First-principles data

Formula & Space group & System & experiment & Functional & Remark & Result \\
\hline
A15 vanadium-gallium & - & [001]–[110] shear strain: +3.6% & - & SevenNet-0 (machine-learned potential) & - & ΔE vs. the undeformed cell 2.598 meV per atom; τ 1.693 GPa \\
WSn$_{2}$ & P6$_{4}$22, #181 & - & - & PBE & - & Voigt–Reuss–Hill shear modulus 65.89 GPa; isotropic Young's modulus in the Voigt–Reuss–Hill (VRH) scheme 169.1 GPa; elastic tensor component C$_{11}$ 214.6 GPa; elastic tensor component C$_{12}$ 70.11 GPa; elastic tensor component C$_{13}$ 91.16 GPa; elastic tensor component C$_{33}$ 243.9 GPa \\
SrAl2TiO6 & P4/mmm & - & - & PBE & - & calculated minimum vertical band gap 0.891 eV \\
MgZnTe2 & P3m1 & - & - & PBE & without LO-TO splitting & highest optical phonon frequency at Γ 274 1/cm \\
Sn$_{3}$Se$_{5}$S & - & nanosheet, in-plane strain: +1%, biaxial & - & PBE & - & hole eff. mass (directional harmonic avg.) 0.415 m_e; ΔE vs. the undeformed cell 1.720 meV per atom; average in-plane stress σ$_{2D}$ (+ tensile, − compressive) 0.723 N/m \\
LiMnAs & P4/nmm, #129 & - & ordered moment 3.72 μB (for Mn, at 1.6 K, by neutron diffraction, on a powder) & PBEsol & - & largest local spin magnetic moment μ$_{spin}$ 3.347 μ_B \\
PbBi$_{2}$Se$_{4}$ & - & nanosheet, uniaxially strained in-plane by +2%, normal to a shortest lattice vector & - & r2SCAN & - & mean nearest-neighbor separation 2.946 Å; thickness between the outermost atoms 10.52 Å; d$_{min}$(Pb–first shell) 3.062 Å; distance from Pb to its farthest first-shell neighbor 3.073 Å; transverse in-plane strain ε$_{trans}$ -0.504 % \\
In2PAs & P3m1 & - & - & GFN1-xTB (tight binding) & - & Voigt–Reuss–Hill shear modulus 18.36 GPa; isotropic Young's modulus in the Voigt–Reuss–Hill (VRH) scheme 49.97 GPa; elastic tensor component C$_{11}$ 88.24 GPa; elastic tensor component C$_{12}$ 47.83 GPa; elastic tensor component C$_{13}$ 42.61 GPa; elastic tensor component C$_{33}$ 96.93 GPa \\
vanadium(II) oxide & R-3m, #166 & ε_[0001] = -1%, uniaxial & unstrained VO (Fm-3m): volume 8.57 Å³/atom (diffraction) & PBE & - & average volume per atom 9.6 A^3/atom \\
ordered CsCl$_{0.5}$Br$_{0.5}$ & P4/mmm, #123 & (001) plane strained biaxially by -1.5% & - & HSE06 & - & calculated minimum vertical band gap 6.274 eV \\
HfTa$_{3}$C$_{4}$ & Pm-3m, #221 & (111) plane strained biaxially by +3% & - & PBEsol & - & calculated energy gap 0.00 eV \\
AgSrLaTeO6 & F-43m & - & - & PBE & - & formation energy per atom -1.73 eV/atom \\
ordered Al$_{0.5}$Ga$_{0.5}$N & P4/mmm, #123 & - & - & PBEsol & - & ρ 5.840 g/cc; mean nearest-neighbor separation 2.069 Å; unit-cell edge length a 2.926 Å; lattice constant c 4.142 Å; mean Al-site bond distance (CN = 6) 2.070 Å \\
RuCuGa & I4mm, #107 & - & - & PBEsol & - & average volume per atom 12.9 A^3/atom \\
Mo$_{3}$NbC$_{3}$Si & Immm, #71 & lattice fixed to that of Ta$_{3}$NbC$_{3}$Si & - & PBE & - & calculated energy gap 0.00 eV \\
TiNiGe & Pnma, #62 & under 6 GPa & - & PBE & - & average volume per atom 13.6 A^3/atom \\
In$_{4}$ISe$_{2}$S & Cm, #8 & under 2 GPa & - & PBEsol & - & density of states within about 0.2 eV of the Fermi energy 0.435 states/eV per atom \\
In$_{2}$GaTe$_{2}$Se & Immm, #71 & ε_[010] = -3%, uniaxial & - & PET-MAD-S 1.6 (machine-learned potential) & - & ΔE vs. the undeformed cell 6.635 meV per atom; σ$_{uniaxial}$ (tensile > 0) -2.726 GPa \\
ilmenite-type NaNbO3 & R-3 & -2% uniaxial strain along [11-20] & unstrained NaNbO3 (R-3): volume 12.83 Å³/atom (diffraction) & PET-OMat-S (machine-learned potential) & - & average volume per atom 13.4 A^3/atom \\
HgGeSe$_{2}$ & - & nanosheet & - & PBEsol & doubtful & valence band maximum below the vacuum level 5.44 eV \\
TiIr$_{3}$O$_{8}$ & P2/m, #10 & ε_[001] = +2%, uniaxial & - & r2SCAN & - & density of states within about 0.4 eV of the Fermi energy 0.394 states/eV per atom \\
FeNbS$_{4}$ & P-6m2, #187 & - & - & LDA & doubtful: it includes the strain energy of another functional's geometry & formation energy per atom -0.84 eV/atom \\
ordered Ga$_{0.25}$Al$_{0.75}$As & R3m, #160 & - & Ga0.25Al0.75As (alloy, F-43m): smallest direct gap 2.42 eV (300 K, Schottky barrier photoresponse) & PW91 & - & calculated minimum vertical band gap 1.040 eV \\
2H-copper(I) gallium oxide & P6$_{3}$/mmc, #194 & (0001) plane strained biaxially by -1.5% & - & WC & - & lowest zone-centre optic mode frequency (negative when imaginary) 43.74 1/cm \\